Simulation summary

C$_3$Ta$_2$Zr (010) (Immm, No. 71) by DFT-r2SCAN => adsorption energy of intact H$_2$ (r²SCAN) -0.16 eV
ZrSi2O6 (C2/c) by DFT-r2SCAN => volume 12.8 Å³ per atom
Sr24VW7O48 (P-1) by r2SCANh (remark: the magnetic order is undecided) => site magnetic moment (max.) 0.21 μB, spontaneous magnetization 0.01 T
O$_5$Pb$_3$Ti (P2$_1$, No. 4) by DFT-HSE06 => computed minimum vertical gap between the valence and conduction bands 3.79 eV
CoIn$_{16}$O$_{48}$Si$_{15}$ (110) (P312, No. 149) by DFT-r2SCAN => surface formation energy 0.97 J/m2
Ho2O2Se (P-3m1), (01-11) surface by r2SCAN+rVV10 (remark: 4f levels left out) => χ (semilocal DFT) 2.64 eV, ionization potential (semilocal DFT) 5.16 eV
As$_3$Ba$_3$OTa (Pnma, No. 62), Rh-for-Ta substitution by the study of a defect (r2SCAN+rVV10, along one configuration coordinate) => full width at half height of the defect luminescence band at 300 K 0.28 eV, defect Huang-Rhys factor S 11.3
Bi$_2$O$_4$Sr (C2/m, No. 12), F-for-O substitution by the study of a defect in HSE06 (with r2SCAN+rVV10's lattice and size correction) => HSE06 defect acceptor level above the VBM 3.18 eV, HSE06-calculated depth ΔE of the deepest defect level from the closer of E$_c$ and E$_v$ 0.60 eV, fluorine donor binding energy below the conduction band edge with the HSE06 hybrid functional 0.60 eV
Cs8Mg4MoO4(SeO4)7·24H2O (P1) by DFT-r2SCAN => volumetric mass density 2.97 g/cc, E$_{hull}$ (compound itself excluded from the hull) -1 meV atom⁻¹, E$_{coh}$ per atom 3.80 eV/atom
NaP (P2$_1$2$_1$2$_1$, No. 19) by r2SCAN+rVV10 => volumetric mass density 2.16 g/cc, E$_{hull}$ (compound itself excluded from the hull) 6 meV atom⁻¹, E$_{coh}$ per atom 2.86 eV/atom
Cu$_5$La$_2$Pd (130) (Cmcm, No. 63) by DFT-r2SCAN (remark: perhaps lowered by a distortion) => surface formation energy 1.03 J/m2
SbSnTe$_3$ (P2$_1$/m, No. 11) by r2SCAN+rVV10 => energy cost of the most favourable interchange of two atoms of different species -0.04 eV
Ba$_3$Bi$_2$MgO$_9$ (P6$_3$/mmc, No. 194) by r2SCAN+rVV10 => formation energy per atom -2.23 eV/atom
AuMgTm (11$\bar{2}$1) (P$\bar{6}$2m, No. 189) by DFT-r2SCAN (remark: on the TmAu side of (11−21), with the saddle 0.08 eV below the gas) => r²SCAN barrier height E$_b$ for dissociative chemisorption of gaseous H$_2$ 0 eV
monoclinic O$_4$PbSe by r2SCAN+rVV10 => net spin moment 0.00 μB/atom
Al$_4$LiRu$_3$ (001) (Pmmm, No. 47) by DFT-r2SCAN => surface formation energy 1.79 J/m2
Au$_2$PdTe$_6$ (2$\bar{1}$$\bar{1}$1) (P$\bar{3}$1m, No. 162) by r2SCAN+rVV10 => surface formation energy 0.38 J/m2
In$_2$S$_8$Zn$_5$ (I$\bar{4}$m2, No. 119) by DFT-HSE06 => computed minimum vertical gap between the valence and conduction bands 2.64 eV, computed E$_{gap}$ with SO coupling 2.62 eV [measured: In2S8Zn5 (P3m1): band gap 2.88 eV (powder, diffuse reflectance); In2S8Zn5 (hexagonal): band gap 2.84 eV]
NZr$_6$ (P$\bar{3}$1m, No. 162) by DFT-r2SCAN => formation energy per atom -0.57 eV/atom
Pr3Re2O10 (C2/m) by r2SCAN+rVV10 (remark: 4f moments left out) => net spin moment 0.00 μB/atom
B$_4$C$_4$Ta$_7$ (001) (Immm, No. 71) by RPBE => adsorption energy of atomic hydrogen at the GGA-RPBE level 0.09 eV
Ca$_3$Cd$_8$Pt$_4$ (Fm$\bar{3}$m, No. 225) by DFT-r2SCAN => volumetric mass density 9.62 g/cc, E$_{hull}$ (compound itself excluded from the hull) 9 meV atom⁻¹, E$_{coh}$ per atom 3.07 eV/atom, DOS at the Fermi level 0.45 per eV per atom
triclinic NiO$_6$V$_2$ by r2SCAN+rVV10 => volumetric mass density 4.48 g/cc, E$_{hull}$ (compound itself excluded from the hull) -14 meV atom⁻¹, E$_{coh}$ per atom 5.83 eV/atom
Ba$_3$P$_2$ (I$\bar{4}$2d, No. 122) by DFT-HSE06 => computed bandgap 0.66 eV